{"formula": "Ta3NbS8", "sg": "R-3m, #166", "case": "in the Ta3NbSe8 lattice", "xc": "vdW-DF-cx", "density of states within about 0.4 eV of the Fermi level [states/eV per atom]": 0.525}
{"formula": "BaSr2ZrAl2O9", "sg": "P-3m1, #164", "case": "-1% (0001) biaxial strain", "xc": "HSE12+SOC", "density of states within about 0.4 eV of the Fermi level [states/eV per atom]": 0.364, "energy relative to the unstrained cell [meV/atom]": 2.558, "mean in-plane stress, positive in tension [GPa]": -3.346}
{"formula": "TaSTe", "sg": "F-43m, #216", "xc": "LDA", "density of states within about 0.4 eV of the Fermi level [states/eV per atom]": 0.689}
{"formula": "Ni6In5Sn", "sg": "R32, #155", "case": "+0.75% shear deformation between [0001] and [1-100]", "xc": "PBEsol", "density of states within about 0.4 eV of the Fermi level [states/eV per atom]": 0.545, "energy relative to the unstrained cell [meV/atom]": 0.150, "shear stress [GPa]": 0.376}
{"formula": "AuAg4Sb", "sg": "P2/m, #10", "xc": "r2SCAN", "density of states within about 0.4 eV of the Fermi level [states/eV per atom]": 0.269, "highest zone-centre vibration of the computed cell [cm⁻¹]": 149.4}
{"formula": "Ni3Ga2Al", "sg": "P4/mmm, #123", "xc": "optB86b-vdW", "density of states within about 0.4 eV of the Fermi level [states/eV per atom]": 0.465}
{"formula": "Pb2GeSi", "sg": "I212121", "xc": "HISS", "density of states within about 0.4 eV of the Fermi level [states/eV per atom]": 0.103}
{"formula": "TiRhSi", "sg": "Pnma", "xc": "r2SCAN", "density of states within about 0.4 eV of the Fermi level [states/eV per atom]": 0.693, "shear modulus (Hill average) [GPa]": 99.24, "Young's modulus (Hill average) [GPa]": 255.9, "Poisson's ratio (Hill average)": 0.289, "longitudinal speed of sound in a polycrystal [km/s]": 6.965, "transverse speed of sound in a polycrystal [km/s]": 3.793}
{"formula": "tetragonal manganese mononitride", "case": "(001) plane strained biaxially by +2.4%, remaining dimensions unchanged", "xc": "SCAN", "density of states within about 0.4 eV of the Fermi level [states/eV per atom]": 0.296, "largest spin moment on one atom [μB]": 3.686, "measured": "unstrained MnN (theta-MnN, tetragonally distorted NaCl type, I4/mmm): ordered moment 3.3 μB (for Mn, 300 K, neutron powder diffraction)"}
{"formula": "Sc6YN7", "sg": "I4/mmm, #139", "xc": "PBEsol", "density of states within about 0.4 eV of the Fermi level [states/eV per atom]": 0.045, "shear modulus (Hill average) [GPa]": 156.3, "Young's modulus (Hill average) [GPa]": 373.0, "elastic constant C11 [GPa]": 410.9, "elastic constant C12 [GPa]": 93.90, "elastic constant C13 [GPa]": 100.5}
{"formula": "Ru4Ni2Al3Ga3", "sg": "I4/mmm, #139", "xc": "vdW-DF", "density of states within about 0.4 eV of the Fermi level [states/eV per atom]": 0.564}
{"formula": "Mn3CoB2", "sg": "Fmm2", "xc": "r2SCAN", "density of states within about 0.4 eV of the Fermi level [states/eV per atom]": 0.620, "spin polarisation near the Fermi level [%]": 1.44, "highest zone-centre vibration of the computed cell [cm⁻¹]": 586.0, "largest spin moment on one atom [μB]": 2.691}
{"formula": "La3Y3InGa2Ge3", "sg": "C2, #5", "xc": "SCAN+rVV10", "density of states within about 0.4 eV of the Fermi level [states/eV per atom]": 0.679}
{"formula": "Sr2MgAl2In", "sg": "Cm, #8", "xc": "r2SCAN", "density of states within about 0.4 eV of the Fermi level [states/eV per atom]": 0.419, "highest zone-centre vibration of the computed cell [cm⁻¹]": 278.6, "energy of mixing from Sr2MgIn3 and Sr2MgAl3 in the Cm structure [meV/atom]": 9.639}
{"formula": "Ni3PdO4", "sg": "Fmmm", "xc": "LDA", "density of states within about 0.4 eV of the Fermi level [states/eV per atom]": 0.499}
{"formula": "Pd3Zn", "sg": "R-3m, #166", "xc": "r2SCAN", "density of states within about 0.4 eV of the Fermi level [states/eV per atom]": 0.828}